Formula, Symmetry, Theory, Result, lab value
Li2PdH6, Fm-3m, HSE06, computed bandgap 3.04 eV, -
ordered Mg₀.₇₅Zn₀.₂₅O, "I4/mmm, No. 139", r2SCAN, density 4.46 g cm⁻³; energy relative to competing phases 22 meV atom⁻¹; cohesion energy 4.86 eV/atom, -
YSb₂O₄Cl, "P4/mmm, No. 123", "an optimally tuned hybrid (PBE-based, with a spin-orbit correction)", computed smallest vertical gap minus fundamental gap at the optimally tuned hybrid level 0.76 eV, -
ordered ZrTa₀.₅Nb₀.₅, "Immm, No. 71", r2SCAN+rVV10, volume 19.9 Å³/atom, -
low-temperature monoclinic bismuth phosphate, -, DD-r2SCANH with spin-orbit coupling, computed bandgap 5.61 eV, "band gap 3.87 eV (powder, diffuse reflectance)"
"Ge: germanium with 1 F and 1 Ge added, in charge state +1, structure e71005", -, PBEsol, E − E_initial -1.11 eV, -
lead thorium fluoride (PbThF₆), "P6̄m2, No. 187", r2SCAN, enthalpy of formation -3.69 eV/atom, -
Ca₂P₂Se₆, "P2₁/c, No. 14", r2SCAN+rVV10, enthalpy of formation -1.02 eV/atom, -
beta-gallium oxide, "C2/m, No. 12", HSE06, computed Eg^dir 4.26 eV, "smallest direct gap 4.9 eV (β, ARPES)"
LaThRu2, Pm-3m, r2SCAN+rVV10, enthalpy of formation -0.23 eV/atom, -
sodium palladium germanide (NaPdGe), "P4/nmm, No. 129", r2SCAN+rVV10, enthalpy of formation -0.37 eV/atom, -
"Si: silicon with 1 C, 1 P and 1 H added, and 1 Si removed, in charge state +2, structure 6e0808", -, PBEsol, E − E_initial 0.00 eV, -